With DFT (LDA), we obtain for 8H-zinc sulfide (at 8 GPa) an atomic volume of 18 A^3/atom. In experiments on ZnS (8-layer polytype, P63mc) at ambient pressure, the volume is 19.71 Å³/atom (diffraction).